Simulation summary

C8H6Br2CuN2 (C2/m, monoclinic)
functional: r2SCAN+rVV10
formation energy from the elements: -0.1 eV/atom

CaAg4In2 (R-3m)
functional: DFT (r2SCAN)
formation energy from the elements: -0.2 eV/atom

Zr6FeRu5 (Immm, orthorhombic)
functional: DFT (r2SCAN)
formation energy from the elements: -0.6 eV/atom

FeAuF6 (R-3, rhombohedral)
functional: r2SCAN+U
formation energy from the elements: -1.8 eV/atom

CsZnCrSe3 (P2_1/m, monoclinic)
functional: r2SCAN+rVV10
formation energy from the elements: -1.0 eV/atom

CuAu3Te2 (R-3m, rhombohedral)
functional: r2SCAN+rVV10
formation energy from the elements: 0.0 eV/atom

Cs2LaPrSe4 (P2/m, monoclinic)
functional: r2SCAN+rVV10
formation energy from the elements: -2.1 eV/atom

Rh2ZnGa (Pmma, orthorhombic)
functional: DFT (r2SCAN)
formation energy from the elements: -0.7 eV/atom

Ni4Au2Sn7 (C2/m)
functional: DFT (r2SCAN)
formation energy from the elements: -0.2 eV/atom

Co3RuGa4 (Pmmm, orthorhombic)
functional: DFT (r2SCAN)
formation energy from the elements: -0.2 eV/atom

SrAg4Bi (F-43m, cubic)
functional: DFT (r2SCAN)
formation energy from the elements: -0.2 eV/atom

Sc8FeCu2 (C2/m, monoclinic)
functional: DFT (r2SCAN)
formation energy from the elements: -0.1 eV/atom

SrCoGe2 (Cmcm)
functional: DFT (r2SCAN)
formation energy from the elements: -0.4 eV/atom

LaNiPdGa2 (P4/nmm, tetragonal)
functional: DFT (r2SCAN)
formation energy from the elements: -0.7 eV/atom

Ni2CoSe2 (Ibam)
functional: DFT (r2SCAN)
formation energy from the elements: -0.2 eV/atom

Sr2PbCdCl8 (P2/m, monoclinic)
functional: r2SCAN+rVV10
formation energy from the elements: -2.1 eV/atom

CaY2Zn (P4mm, tetragonal)
functional: DFT (r2SCAN)
formation energy from the elements: -0.1 eV/atom

La4BCl4 (C2/m, monoclinic)
functional: r2SCAN+rVV10
formation energy from the elements: -1.8 eV/atom

CsThBr5 (C2/c, monoclinic)
functional: r2SCAN+rVV10
formation energy from the elements: -2.0 eV/atom

Ca3(SeO3)2Cl2 (C2, monoclinic)
functional: DFT (r2SCAN)
formation energy from the elements: -2.2 eV/atom

Sc4InC2S (P-6m2, hexagonal)
functional: DFT (r2SCAN)
formation energy from the elements: -1.1 eV/atom

PbCuScSe3 (Cmcm, orthorhombic)
functional: DFT (r2SCAN)
formation energy from the elements: -1.1 eV/atom

Co2Ni5Pd (Pbam)
functional: DFT (r2SCAN)
formation energy from the elements: 0.0 eV/atom

(H3O)BF4 (P-1, triclinic)
functional: r2SCAN+rVV10
formation energy from the elements: -2.2 eV/atom

Y5Sc4 (P63/mcm)
functional: DFT (r2SCAN)
formation energy from the elements: 0.1 eV/atom

Hf2Cu2Zn (P4/mbm)
functional: DFT (r2SCAN)
formation energy from the elements: -0.2 eV/atom

ScZnAl2 (P4/mmm)
functional: DFT (r2SCAN)
formation energy from the elements: -0.4 eV/atom

ZrTi2CuN (P4/mmm, tetragonal)
functional: DFT (r2SCAN)
formation energy from the elements: -0.9 eV/atom

CsMnBr2Cl (P4/mmm, tetragonal)
functional: r2SCAN+U+rVV10
formation energy from the elements: -1.7 eV/atom

Y2O3 (Pbca, orthorhombic)
functional: DFT (r2SCAN)
formation energy from the elements: -3.8 eV/atom
observed: Y2O3 (cubic, Ia-3): formation enthalpy = -1905 kJ/mol (thermochemical tables)

NiPt (P4/nmm, tetragonal)
functional: DFT (r2SCAN)
formation energy from the elements: -0.1 eV/atom
observed: NiPt (P4/mmm): formation enthalpy = -19 kJ/mol (298 K, calorimetry)

K3Sc(BO3)2 (P-3m1)
functional: DFT (r2SCAN)
formation energy from the elements: -2.7 eV/atom